{"compound": "Sc4Co3Ga", "space_group": "P4/mmm, no. 123", "method": "LDA (VWN)", "net magnetic moment μ [μB/atom]": 0.0}
{"compound": "Cu2SiGeAs2S2", "space_group": "R3m, no. 160", "system": "2/2 SL", "method": "MACE-MPA-0 (machine-learned potential)", "enthalpy of formation [eV per atom]": -0.3}
{"compound": "GeBiSe", "space_group": "C2/m, no. 12", "method": "LDA", "remark": "doubtful: it includes the strain energy of another functional's geometry", "enthalpy of formation [eV per atom]": 0.0}
{"compound": "MnIrPt2", "space_group": "P4/mmm", "method": "r²SCAN", "remark": "not the ground state", "near-Fermi-level density of states (DOS, window half-width ≈ 0.4 eV) [states/eV per atom]": 0.817, "spin polarization P close to the Fermi level [%]": 34.95, "modulus of rigidity (Hill average) [GPa]": 124.5, "VRH Young's modulus [GPa]": 320.2, "C11 [GPa]": 363.9, "C12 [GPa]": 192.4}
{"compound": "ZrMoMgC", "space_group": "P63mc, no. 186", "method": "HSE12", "near-Fermi-level density of states (DOS, window half-width ≈ 0.4 eV) [states/eV per atom]": 0.497}
{"compound": "Sc3Pt2", "space_group": "P-3m1, no. 164", "method": "r²SCAN+SOC", "near-Fermi-level density of states (DOS, window half-width ≈ 0.4 eV) [states/eV per atom]": 0.508}
{"compound": "Ga4Se3STe2", "space_group": "Cm, no. 8", "method": "SevenNet-l3i5 (machine-learned potential)", "volume [Å^3/atom]": 30}
{"compound": "MgCo2Zn3SnSi", "space_group": "P3m1, no. 156", "system": "1/1 SL", "method": "vdW-DF2", "remark": "doubtful: it includes the strain energy of another functional's geometry", "enthalpy of formation [eV per atom]": 0.0}
{"compound": "GdInO3", "space_group": "P3m1", "system": "1 + 1 superlattice", "experiment": "GdInO3 (P63cm): volume = 14.27 Å³/atom (273 K, diffraction)", "method": "GGA-PBEsol", "volume [Å^3/atom]": 13}
{"compound": "TaMn2B", "space_group": "Cmcm, no. 63", "method": "HSE", "near-Fermi-level density of states (DOS, window half-width ≈ 0.4 eV) [states/eV per atom]": 0.369}
{"compound": "Mn2CoNiSi2", "space_group": "Pmc21, no. 26", "system": "1/1 SL", "method": "r²SCAN", "theoretical E_g [eV]": 0.0}
{"compound": "CoNi4Ir7", "space_group": "Cmmm, no. 65", "method": "HSE", "near-Fermi-level density of states (DOS, window half-width ≈ 0.4 eV) [states/eV per atom]": 0.869}